First-principles data

Formula; Symmetry; Theory; Result; observed
KNb4O5F; P4/mmm; DFT-PBE; volume 13 Å³/atom; volume 13.15 Å³/atom (diffraction)
Sc3O3(AsO4); R3m; DFT (r2SCAN); "shear modulus 32 GPa; Young's modulus 87 GPa"; -